Formula	Space group	Case	Method	Remark	Result	observed
RuSrBa₂S₆	I4/m	-	BEEF-vdW	-	net moment 0.01 μB/atom	-
GaAu₄Ca₂Ge₃	P-4m2	uniaxial strain ε = -0.5% along [001]	r2SCAN-L	-	density of states within about 0.2 eV of the Fermi level 0.420 states/eV per atom	-
PdBaSb₂	Cmcm	-	vdW-DF-cx	doubtful	density of states within about 0.2 eV of the Fermi level 0.321 states/eV per atom	-
B2 RuTi	Pm-3m	uniaxial strain ε = -1% along [111]	PBEsol+DMFT	-	largest lasting moment of a d shell in the paramagnet 0.033 μB; largest instantaneous moment of a d shell 1.556 μB; mass enhancement of the quasiparticles 1.116	-
RuHf₃C₂N₂	R-3m	-	DFT (r2SCAN)	-	calculated band gap 0.00 eV	-
Cd₂PbSiBi₄	I-42m	-	DFT (r2SCAN)	-	calculated band gap 0.00 eV	-
cadmium metastannate	R-3c	-1% (0001) biaxial strain	DFT (r2SCAN)	-	median energy of the optical transitions 8.844 eV; energy relative to the unstrained cell 3.107 meV/atom; mean in-plane stress, positive in tension -3.817 GPa	-
cesium cyanide	Pmmn	-	DFT (PBEsol)	-	volume 30.2 Å³/atom	-
ordered HfSn₀.₅Ge₀.₅O₄	Pmmm	-	r2SCAN0	-	calculated band gap 4.85 eV	-
C10H16N4O4	P21/c	at 2 GPa	rVV10	-	volume 8.5 Å³/atom	C10H16N4O4 (P21/c) at ambient pressure: volume 9.65 Å³/atom (diffraction)
CrIrTe	Cmcm	at 4 GPa	DFT (LDA)	-	density of states within about 0.2 eV of the Fermi level 0.406 states/eV per atom	-
Sn₄HfSe₁₀	P-3m1	-	DFT (LDA)	-	hole mass (harmonic mean over directions) 0.735 m_e	-